Computed values

r2SCAN+rVV10 predicts that hexagonal antiperovskite Ba$_3$SbN has a magnetic moment per atom of 0.0 μB per atom.
DFT-r2SCAN predicts that Fe13Ir3 [Pm-3m] has a V/N of 12 A^3/atom.
DFT (HSE06) predicts that double perovskite strontium copper tellurate has a HSE06 starting-point band gap for G0W0 of 3.54 eV.
HSE06, with r2SCAN's spin-orbit correction gives InGeSe [R$\bar{3}$m, #166] a computed bandgap of the PV cell absorber of 0.73 eV.
DFT-r2SCAN gives lanthanum palladium phosphide (La$_2$Pd$_3$P$_4$) [P$\bar{4}$m2, #115] a G of 57 GPa and a Young's modulus E of 147 GPa.
an optimally tuned hybrid (PBE-based) predicts that P$_2$Cl$_4$ [P$\bar{1}$, #2] has a computed energy difference ΔE$_g$ between the smallest direct and fundamental band gaps using the optimally tuned (OT) hybrid of 0.22 eV, a short-range HFX fraction α$_{SR}$ (tuned) of 35.5 % and a spread of the Wannier function used for tuning of 3.40 Å².
r2SCAN+DMFT at 600 K with a fixed double counting, paramagnetic gives the Ti-Ni compound Ti$_7$Ni$_3$ [P4/mmm, #123] (double counting: fixed, bands: r2scan, kelvin: 600) a DMFT spectral gap in the paramagnetic state of 0.0 eV, a ratio of the DMFT effective mass to the band mass of 1.19, a DMFT electronic specific heat coefficient per formula unit of 21.1 mJ/(mol K²), a long-lived local magnetic moment (DMFT) of 0.13 μB and an instantaneous local moment from dynamical mean-field theory of 1.632 μB.
Measurements on BaAg2SiS4 (I-42m) find a band gap of 2.2 eV (powder, diffuse reflectance). DFT-HSE06 predicts that BaAg$_2$SiS$_4$ [I222, #23] has a computed band gap E$_g$ of 2.0 eV.
AFQMC on cohesion (with the RPA's size correction) predicts that SrH$_2$Cl$_4$ [Fdd2, #43] has an AFQMC atomization energy per atom of 3.22 eV/atom and a proportion of the cohesion energy arising from correlation effects of 28 %.
DFT-r2SCAN predicts that a (211)-oriented surface of maldonite (Au$_2$Bi) has a surface formation energy of 0.7 J/m².
In experiments on Ag2NiO2 (C2/m), the volume is 11.82 Å³/atom (diffraction). DFT-r2SCAN gives Ag2NiO2 [C2/m] a V/N of 12 A^3/atom.
PBEsol+U+V (U and V by linear response) predicts that gamma-LiFeO$_2$ (element: Fe) has a highest PBEsol+U+V on-site magnetic moment of 3.88 μB.